Computed values

1. ordered Ge0.2Si0.8 (I-4m2, No. 119): DD-PBE0 calculated smallest direct gap 0.907 eV
2. BSiPN4 (R3, No. 146), +4.5% biaxial strain in the (10-10) plane, other dimensions held: HSE06 calculated smallest direct gap 5.664 eV
3. SrPH (R3m): HSE06 calculated smallest direct gap 2.557 eV
4. Ga8NP7 (P-4m2): GW (G0W0 from r2SCAN) calculated smallest direct gap 1.461 eV
5. AcAgOS (P4/nmm, No. 129), on the lattice of AcAgOSe: TM calculated smallest direct gap 1.188 eV
6. Ca2AlAsO6 (Fm-3m, No. 225), on the lattice of Sr2AlAsO6: DD-r2SCANH calculated smallest direct gap 4.610 eV
7. KSiH3 (P21/m), on the lattice of RbSiH3: HSE06 calculated smallest direct gap 3.117 eV
8. GeO (Pmn21): HSE06 calculated smallest direct gap 2.498 eV
9. orthorhombic zinc silicon nitride: HSE06 calculated smallest direct gap 5.168 eV
10. 3R-molybdenum ditelluride: TM calculated smallest direct gap 1.077 eV [lab value: MoTe2 (P63/mmc): smallest direct gap 1.06 eV (spectroscopic ellipsometry)]
11. BeZnGe2As4 (I-4): HSE06 calculated smallest direct gap 1.569 eV
12. MgSc2GeN4 (I-42m, No. 121), on the lattice of MgSc2SiN4: HSE06 calculated smallest direct gap 4.401 eV